{"compound": "Ni2AuIn2", "space_group": "P4/mbm", "method": "GGA-PBEsol", "cell volume per atom [Å³/atom]": 15.7}
{"compound": "ordered FrAg2CuTe1.5S0.5", "space_group": "Cm", "method": "HSE", "remark": "doubtful: it relaxed to a cell whose proportions differ from the given one's by over 8%", "cell volume per atom [Å³/atom]": 38.6}
{"compound": "YScZr6Cu4", "space_group": "I4mm", "method": "r²SCAN+D3(BJ)", "cell volume per atom [Å³/atom]": 19.5}
{"compound": "K2NaIrH6", "space_group": "Fm-3m", "method": "r²SCAN+SOC", "cell volume per atom [Å³/atom]": 12.9}
{"compound": "Pu2O2S", "space_group": "P-3m1", "method": "GGA-PBEsol", "cell volume per atom [Å³/atom]": 16.5, "observed": "volume = 18.13 Å³/atom (diffraction)"}
{"compound": "cesium tin tribromide", "space_group": "P4/mbm", "method": "r²SCAN", "cell volume per atom [Å³/atom]": 39.2}
{"compound": "Au4GaSnSb2", "space_group": "I4/mmm", "method": "r²SCAN", "cell volume per atom [Å³/atom]": 22.3}
{"compound": "SrPd3Ga", "space_group": "P4/nmm", "method": "MACE-MPA-0 (machine-learned potential)", "cell volume per atom [Å³/atom]": 20.4}